First-principles data

Crystal  Space group  System  Functional  Remark  Highest optical phonon frequency at Γ [1/cm]  lab value
Zn₂Cd₂S₃Se  P3m1, no. 156  +1.5% biaxial strain in the (0001) plane  PET-OMAD-S (machine-learned potential)  without LO-TO splitting  324  -
Al₃Ga₃As₅Sb  P3m1, no. 156  +2% biaxial strain in the (0001) plane, other dimensions held  GFN1-xTB (tight binding)  without LO-TO splitting  335  -
Mg3Sb2  P-3m1  -1.6% uniaxial strain along [0001]  PBEsol  without LO-TO splitting  248  -
L10 ZnNi  P4/mmm, no. 123  -2.4% biaxial strain in the (001) plane  PET-OMAD-S (machine-learned potential)  without LO-TO splitting  268  -
B2 RuAl  Pm-3m  +3% biaxial strain in the (001) plane  PBEsol  without LO-TO splitting  304  -
ScB5N6  P3m1  -  MACE-MPA-0 (machine-learned potential)  without LO-TO splitting  1204  -
HfZrSn₂O₆  P4/mmm, no. 123  -  MACE-MPA-0 (machine-learned potential)  without LO-TO splitting  745  -
AlN  -  -  PBE  without LO-TO splitting  707  AlN (F-43m): highest zone-centre phonon = 646 cm⁻¹ (film, infrared spectroscopic ellipsometry)
A15 V3As  Pm-3n  +1.5% biaxial strain in the (110) plane  PBEsol  without LO-TO splitting  298  -
tetragonal BiOCl  P4/nmm  +1.5% uniaxial strain along [110]  MACE-MPA-0+D3(BJ) (machine-learned potential)  without LO-TO splitting  466  -
cubic perovskite TiPbO₃  -  at 2.5 GPa  CHGNet 0.3.0 (machine-learned potential)  without LO-TO splitting  415  TiPbO3 (tetragonal perovskite, P4mm) at ambient pressure: highest zone-centre phonon = 626.8 cm⁻¹ (ceramic, 300 K, unpolarised Raman)
Pb₂SeTe  R3̄m, no. 166  -  PBEsol  without LO-TO splitting  123  -
Ge₃Si₅  Amm2, no. 38  -2.4% uniaxial strain along [010], other dimensions held  r2SCAN  without LO-TO splitting  495  -
Al2O3  R3m  -  PW91  without LO-TO splitting  828  Al2O3 (corundum, R-3c): highest zone-centre phonon = 751 cm⁻¹ (ceramic, Raman backscattering)
MoW₂Si₆  C222, no. 21  -1.2% biaxial strain in the (010) plane  LDA  without LO-TO splitting  443  -
Zn₃Mg₂O₅  Cm, no. 8  -  rigid-ion Morse (force field)  without LO-TO splitting  656  -
Mo3Ru3Ge2Si  P-6  -  PET-OMat-S (machine-learned potential)  without LO-TO splitting  400  -
TeSe  P3₂21, no. 154  -  PET-OMat-S+D3(BJ) (machine-learned potential)  without LO-TO splitting  178  -
β-MgCl2  P-3m1  +1% biaxial strain in the (0001) plane  r²SCAN+D3(BJ)  without LO-TO splitting  343  -
ZrPtNi2Si4  Pm  -  MACE-MPA-0 (machine-learned potential)  doubtful: it relaxed to a cell whose proportions differ from the given one's by over 8%; without LO-TO splitting  367  -
ZnSiN₂  P3m1, no. 156  +2.25% biaxial strain in the (0001) plane, other dimensions held  PBEsol  without LO-TO splitting  967  -
MoCrN₂  Pmm2, no. 25  -  PBEsol  without LO-TO splitting  646  -
GaTlS₂  -  two-dimensional (2D) nanosheet, +1% biaxial strain in its plane  PBEsol  without LO-TO splitting  304  -
sphalerite (ZnS)  -  -  PBEsol  without LO-TO splitting  278  highest zone-centre phonon = 277 cm⁻¹ (Raman scattering at room temperature)